Calculated properties

Q: What does PET-OMat-S (machine-learned potential) give for M'-yttrium tantalate in P2/c, No. 13 (under biaxial strain of -2.4% in the (001) plane)?
A: The volume per atom is 12.2 Å3/atom.
Experimentally, unstrained YTaO4 (P2/c) has a volume of 12.25 Å³/atom (diffraction).

Task: estimate the PBEsol result for rhombohedral barium nickel selenide BaNiSe<sub>2</sub> in R-3m, No. 166 (under biaxial strain of -1% in the (0001) plane).
Answer: lattice strain perpendicular to the (0001) planes 0.988 %

Task: estimate the r2SCAN result for tetragonal lanthanum yttrium aluminum oxide La<sub>2</sub>YAlO<sub>6</sub> in P4/mmm, No. 123.
Answer: volume per atom 13.4 Å3/atom

Task: estimate the PBE result for hexagonal Au<sub>2</sub>AgIn intermetallic in P-6m2, No. 187.
Answer: enthalpy of formation -0.01 eV atom⁻¹